Computed values

We ran PBEsol on In2Ga2PSb3 (P3m1) (-0.8% uniaxial strain along [0001]) and found that its strain energy per atom is 0.537 meV atom⁻¹ and its uniaxial stress (+ tensile, − compressive) is -0.744 GPa.
When Cs2SrI3Cl (#71) is calculated with PBEsol, the ΔE_f is -1.92 eV atom⁻¹.
When Au3Ag3Sn2 (#187) (constrained to the Ni3Ag3Sn2 lattice) is calculated with r2SCAN, the ρ(300 K) is 6.4 μΩ cm.
We ran mTASK on InAl2As2Sb (#156) and found that its m_e* is 0.11 m_0.
We ran HSE06 on Sr8CoIrAu2 (#139) (remark: doubtful: the run may have ended in a false, metastable or unconverged electronic or spin state) and found that its density of states within about 0.4 eV of the Fermi energy is 0.508 states/eV per atom, its spin polarization near the Fermi level is 0.12 % and its mixing enthalpy with respect to P4/mmm Sr4IrAu and P4/mmm Sr4CoAu is 17.51 meV atom⁻¹.
We ran r2SCAN+rVV10 on HgMn3S2Te2 (#160) (remark: not the ground state) and found that its atomic volume is 27.2 Å³/atom.
We ran HSE06+D3 on γ-GaSe (R3m) and found that its atomic volume is 25.0 Å³/atom. When GaSe (P63/mmc) is measured, the volume is 24.13 Å³/atom (diffraction).
We ran rSCAN on Li2SiSSe2 (#36) (remark: doubtful: it includes the strain energy of another functional's geometry) and found that its ΔE_f is -1.07 eV atom⁻¹.
When Hf2SnSSe5 (#156) is calculated with GLLB-SC, the m_e* is 0.47 m_0.
When In3BP4 (#25) is calculated with QSGW, the calculated VBM–CBM gap is 1.28 eV.
We ran PBEsol+SOC on MnIr2 (#65) (uniaxially strained by +3.6% along [010]) and found that its density of states within about 0.2 eV of the Fermi energy is 0.955 states/eV per atom, its largest on-site spin moment is 2.828 μ_B and its largest single-atom μ_orb (magnitude) is 0.129 μ_B.
When Ga3Al2N5 (#119) (under an applied pressure of 2 GPa) is calculated with r2SCAN, the calculated minimum vertical band gap is 3.014 eV. As measured, Al0.4Ga0.6N (alloy, wurtzite, P63mc) has a band gap of 4.22 eV (film, 295 K, optical transmission).